According to an estimate of Ce³⁺'s light (r²SCAN+U ΔSCF and a learned potential's force constants, scaled to measurement), Sr<sub>3</sub>Li<sub>4</sub>Si<sub>2</sub>N<sub>6</sub> (space group C2/m, no. 12) has a predicted energy of the 5d–4f luminescence of Ce³⁺ of 2.02 eV.